{"formula": "ZrCl3", "sg": "P63/mcm", "xc": "rev-vdW-DF2", "magnetic moment [μB/atom]": 0.00}
{"formula": "ScF₃ (scandium(III) fluoride)", "sg": "Pm3̄m, no. 221", "xc": "r2SCANh", "a-axis lattice constant [Å]": 4.024, "measured": "a = 4.01 Å (cubic, A-site-vacant perovskite)"}
{"formula": "defect chalcopyrite cadmium indium telluride", "sg": "I4̄, no. 82", "case": "geometry from r2SCAN plus rVV10 nonlocal correlation", "xc": "r2SCAN+rVV10 with independent particles and HSE06's gap, where absorption reaches 1 per μm", "calculated Eg^opt [eV]": 1.72, "measured": "band gap 1.2 eV (295 K, photocurrent spectroscopy)"}
{"formula": "Li2In2SiS6", "sg": "Cc", "xc": "r²SCAN", "atomization energy per atom [eV/atom]": 3.80}
{"formula": "C15 HfV₂", "sg": "Fd3̄m, no. 227", "xc": "AM05", "longitudinal acoustic velocity (vL) [km/s]": 3.99, "transverse sound speed cT [km/s]": 0.505, "Debye temperature [K]": 67.8, "measured": "Debye temperature 187 K (Laves phase, calorimetric)"}
{"formula": "Mg3Cd", "sg": "P63/mmc", "xc": "rVV10", "average volume per atom [A^3/atom]": 21.8}
{"formula": "lithium strontium hexafluoroaluminate (LiSAF)", "xc": "HSE06", "a-axis lattice constant [Å]": 5.095, "c-axis length [Å]": 10.290, "measured": "a = 5.07, c = 10.19 Å (single crystal)"}
{"formula": "ZnO (zinc monoxide)", "xc": "PBE+D3", "calculated band gap [eV]": 0.78, "measured": "band gap 3.3 eV (298 K)"}
{"formula": "alpha-germanium(II) selenide", "sg": "Pnma, no. 62", "xc": "B3LYP", "remark": "it relaxed far from the starting structure", "average volume per atom [A^3/atom]": 30.3, "measured": "volume 22.91 Å³/atom (diffraction)"}
{"formula": "Tm₂S₃ (dithulium trisulfide)", "sg": "Ia3̄, no. 206", "xc": "HSE06+D3", "heat of formation [eV/atom]": -2.40}
{"formula": "tetragonal BiOBr", "sg": "P4/nmm", "xc": "HSEsol", "average volume per atom [A^3/atom]": 21.0, "measured": "volume 20.64 Å³/atom (diffraction)"}
{"formula": "Y₃Fe₅O₁₂ (yttrium iron garnet)", "sg": "Ia3̄d, no. 230", "xc": "PBEsol+U", "remark": "on the crystal relaxed again in that, with a U of 3.5 eV on Fe", "εs": 18.2, "measured": "static permittivity 15 (garnet, microwave frequency)"}
{"formula": "honeycomb lithium iridate", "xc": "AM05", "remark": "without LO-TO splitting", "top zone-centre optical mode [cm⁻¹]": 672, "measured": "highest zone-centre phonon 640 cm⁻¹ (powder, micro-Raman)"}
{"formula": "spinel manganous ferrite", "sg": "Fd3̄m, no. 227", "xc": "r2SCANh", "calculated smallest valence-to-conduction band separation at the same k-point [eV]": 1.11}
{"formula": "L21 Pd₂TiIn", "xc": "revTPSS", "average volume per atom [A^3/atom]": 16.1}
{"formula": "chalcopyrite AgFeSe2", "sg": "I-42d", "xc": "LAK", "a-axis lattice constant [Å]": 6.071, "c-axis length [Å]": 11.193}